First-principles data

Calculations on BeTe in F-43m with PET-MAD-S 1.6 (machine-learned potential) yield an atomic volume of 22.7 Å³ per atom.

With GGA-PBEsol, we obtain for InGaSe₃ in R3c, No. 161 (remark: doubtful: it includes the strain energy of another functional's geometry) an E_form of -0.42 eV atom⁻¹.

Calculations on rhombohedral perovskite cesium germanium iodide (-1% equibiaxial strain in (112̄0)) with GGA-PBEsol yield a lattice constant a of 8.222 Å, a lattice parameter c of 10.40 Å, a ρ of 4.758 g/cm^3, an average nearest-neighbour interatomic distance of 3.033 Å, a smallest first-neighbour distance of iodine of 2.763 Å and a longest I bond length in the first coordination shell of 2.767 Å. In the lab, unstrained CsGeI3 (R3m) shows a = 8.358, c = 10.61 Å (293 K, diffraction).

With GGA-PBEsol, we obtain for HfZrTi₂Ge₄Si₄ in C2, No. 5 (ε_[100] = +2.4%, uniaxial) a longest Hf bond length in the first coordination shell of 2.890 Å and an average transverse strain of -0.368 %.

With DFT-LDA, we obtain for MnTe₂ (manganese ditelluride) in Pa3̄, No. 205 (remark: doubtful) an E_form of -0.06 eV atom⁻¹. In the lab, MnTe2 (Pa-3) shows a formation enthalpy of -125 kJ/mol (at 298 K, from electromotive forces at 300–450 K).

Calculations on Zr₃Sn₃N₈ in R3, No. 146 with TASK yield a calculated direct band gap of 2.101 eV.

With r²SCAN, we obtain for Sr₂ZrTiO₆ in P4/mmm, No. 123 an atomic volume of 13.1 Å³ per atom.

Calculations on hexagonal zinc selenide (ε_[0001] = -0.8%, uniaxial) with GGA-PBE yield a lattice constant a of 4.058 Å, a lattice parameter c of 6.599 Å, a ρ of 5.095 g/cm^3, an average nearest-neighbour interatomic distance of 2.480 Å, a smallest first-neighbour distance of zinc of 2.480 Å and a longest Zn bond length in the first coordination shell of 2.482 Å. When unstrained ZnSe (wurtzite, P63mc) is measured, a = 4.003, c = 6.54 Å and the density is 5.28 g/cm³.

With GW (G₀W₀@LDA), we obtain for WO₃ (tungsten trioxide) in Pm3̄m, No. 221 (ε_[001] = +1%, uniaxial) a calculated direct band gap of 2.301 eV. Experiment gives unstrained WO3 (P21/c) a smallest direct gap of 3.5 eV (direct optical gap, photoelectrochemical).

With PBE+U, we obtain for NaBiTi2O6 in P4mm a total energy with respect to the R3 structure of -0.640 meV/atom.

With rev-vdW-DF2, we obtain for PbSnSSe in P6̄m2, No. 187 (at 0.5 gigapascals) an atomic volume of 34.5 Å³ per atom.

Calculations on YCrO₃ (yttrium chromite) in R3̄c, No. 167 (-0.5% equibiaxial strain in (0001)) with DFT-LDA yield a net magnetization of 0.00 μB/atom.

Calculations on Sc3AlN4 in P-6m2 with GGA-PBEsol yield an elastic-constant Debye temperature TD of 654.3 K.

With MACE-MPA-0 (machine-learned potential), we obtain for InAu₂PbSn₂ in R3m, No. 160 a bulk modulus B0 of 56 GPa.

With PET-OMAD-S (machine-learned potential), we obtain for Nb₃AsP₂ in C2, No. 5 a bulk modulus B0 of 170 GPa.

With r²SCAN+D3(BJ), we obtain for RuO₄ (ruthenium tetroxide) in C2/c, No. 15 (+1.5% equibiaxial strain in (100)) (remark: doubtful) a harmonic average of the effective mass of holes over crystal directions of 4.277 m_e.

Calculations on In₃GaSe₂S₂ in P3m1, No. 156 (+1.5% equibiaxial strain in (0001)) with PBE+D3(BJ) yield an atomic volume of 27.0 Å³ per atom.

Calculations on a sheet of HfBr2 with DFT-LDA yield an EA of 3.60 eV.

Calculations on Ba₃ZrTi₂O₉ in Cmm2, No. 35 (at 10 gigapascals) with GGA-PBEsol yield a calculated band gap of 2.18 eV.

With r²SCAN+D3(BJ)-ATM, we obtain for In3GaSe4 in Cm an E_form of -0.65 eV atom⁻¹.

Calculations on TiRuO₄ in P4̄2₁m, No. 113 (ε_[001] = +0.5%, uniaxial) with GGA-PBE (remark: without LO-TO splitting) yield a top zone-centre optical mode of 702 cm⁻¹.

With PET-OMAD-S+D3(BJ) (machine-learned potential), we obtain for SeO2 in Pmc21 (+2% biaxial strain in the (001) plane) a strain energy per atom of 2.771 meV/atom and a mean in-plane stress σ∥ (positive = tensile) of 1.620 GPa.

With GFN1-xTB (tight binding), we obtain for Si₇Ge₃Sn₄ in R3m, No. 160 (at 1.5 gigapascals) an atomic volume of 24.8 Å³ per atom.

Calculations on CdSnMgO₃ in Pmm2, No. 25 with DFT-LDA yield an electron effective mass m* of 0.35 m_e.

Calculations on Sc₂AlN₃ in Imm2, No. 44 (at the lattice parameters of In₂AlN₃) with PW91 yield a calculated band gap of 2.39 eV.

With GFN1-xTB (tight binding), we obtain for HfTi3O8 in P2 (+2% biaxial strain in the (001) plane) a harmonic average of the effective mass of holes over crystal directions of 1.183 m_e, a strain energy per atom of 4.492 meV/atom and a mean in-plane stress σ∥ (positive = tensile) of 3.571 GPa.

With rigid-ion Morse (force field), we obtain for rutile GeO2 in P42/mnm (at 12 GPa) (remark: without LO-TO splitting) a top zone-centre optical mode of 1029 cm⁻¹. In the lab, GeO2 (rutile-type, P42/mnm) at ambient pressure shows a highest zone-centre phonon of 873 cm⁻¹ (300 K, micro-Raman spectroscopy).

With GGA-PBE, we obtain for L10 PdFe an average DOS within approximately ±0.2 eV of the Fermi level of 0.619 states/eV per atom, an average Fermi velocity of 4.997 10⁵ m/s, a degree of spin polarisation around EF of -57.75 % and a maximum local spin moment of 2.865 Bohr magnetons. As measured, it has an ordered moment of 3.01 μB (for Fe, extrapolated from room temperature to 0 K, by neutron diffraction).

Calculations on CuCo2CrO4 in C2/m (+1% biaxial strain in the (001) plane, other dimensions held) with DFT-LDA yield an average DOS within approximately ±0.2 eV of the Fermi level of 0.296 states/eV per atom, a degree of spin polarisation around EF of 6.58 % and a maximum local spin moment of 3.429 Bohr magnetons.

With GGA-PBE, we obtain for Mn₅Si₃ in P6₃/mcm, No. 193 (at the lattice parameters of Nb₅Si₃) a calculated band gap of 0.00 eV.

Calculations on MoSeTe in Imm2, No. 44 (ordered Imm2 structure with 55% unlike-atom pairs) with rev-vdW-DF2 yield a ρ of 7.225 g/cm^3, an average nearest-neighbour interatomic distance of 2.604 Å, a lattice constant a of 3.417 Å, a b-axis length of 27.58 Å and a lattice parameter c of 5.903 Å.

Calculations on ordered Zr₀.₅Hf₀.₅O₂ in P4̄m2, No. 115 with PET-OMAD-S (machine-learned potential) yield an atomic volume of 11.0 Å³ per atom.